Computed values

rock-salt CdS, under biaxial strain of -1.5% in the (110) plane by SevenNet-l3i5+D3(BJ) (machine-learned potential) => volume 20 Å³/atom; vs experimental value: unstrained CdS (F-43m): volume = 24.81 Å³/atom (diffraction)
manganese cobalt silicide Mn2CoSi [I4/mmm] by PBEsol (remark: doubtful) => elastic constant C44 161.0 GPa, Poisson's ratio (Hill average) 0.283, longitudinal speed of sound in a polycrystal 7.112 km/s, transverse speed of sound in a polycrystal 3.912 km/s, elastic Debye temperature 587.9 K
potassium rubidium cadmium phosphide K3RbCdP2 [R3m] by WC => hole mass (harmonic mean over directions) 2.223 m_e
NbRu2In [Fm-3m] by r²SCAN-L => density of states within about 0.2 eV of the Fermi level 0.105 states/eV per atom
NbMoPtAl5 intermetallic [Pmm2] by r2SCAN => density of states within about 0.2 eV of the Fermi level 0.404 states/eV per atom
Sm2O2Se [P-3m1] by HSEsol => largest spin moment on one atom 4.885 μB
PdNi5 intermetallic [P-62m] by PET-OMat-S (machine-learned potential) => volume 12 Å³/atom
lead aluminum niobium oxide Pb2AlNbO6 [Fm-3m] by SevenNet-l3i5 (machine-learned potential) => bulk modulus 169 GPa
niobium platinum oxide Nb3PtO8 [Cm] by PBEsol => lowest optical phonon at the zone centre (negative if imaginary) 10.89 cm⁻¹
Sn2S2SeTe [P21/m] by BEEF-vdW => density of states within about 0.4 eV of the Fermi level 0.185 states/eV per atom
titanium niobium fluoride TiNbF6 [Fm-3m] by PBEsol (remark: doubtful: a missing or small moment may come from starting with too little spin, or none) => largest spin moment on one atom 0.550 μB
C16H8Br2N2O2 [P21/c] by MACE-MPA-0+D3(BJ) (machine-learned potential) => energy of formation -0.2 eV/atom
Al3SiCP2N [Cm] by PBEsol => energy relative to the Pm order with 62% unlike pairs 154.7 meV/atom
yttrium bismuth indium oxide YBiIn2O6 [P-6m2] by PBEsol => hole mass (harmonic mean over directions) 1.822 m_e
Cd3Sn3Se5Te [C2/m] by r2SCAN => volume 26 Å³/atom
Nb6Ti7 intermetallic [R-3m] by HSE06 (remark: doubtful: it relaxed to a cell whose proportions differ from the given one's by over 8%) => volume 18 Å³/atom
Zr6CO2 [P-31m] by mBEEF => volume 16 Å³/atom
AuInS2 [Pna21] by PBEsol => energy of formation -0.3 eV/atom
tin nitride Sn3N4 [Pnma] by HSE06 => theoretical band gap 1.5 eV; vs experimental value: Sn3N4 (γ, spinel, Fd-3m): band gap = 1.55 eV
Sc3Hf2TaPt6 intermetallic [Cmmm] by r2SCAN => volume 18 Å³/atom
Cs2GeClBr3 [Immm], -3% biaxial strain in (001), no Poisson relaxation by SCAN => mean electron mass 0.16 m_e
ZnSiN2 [P-6m2] by LDA => volume 11 Å³/atom
Ca5Au4Cd intermetallic [P4/mmm] by SevenNet-0 (machine-learned potential) => energy of formation -0.7 eV/atom
Co3NiGa2 intermetallic [P-3m1] by PBEsol => net moment 0.3 μB/atom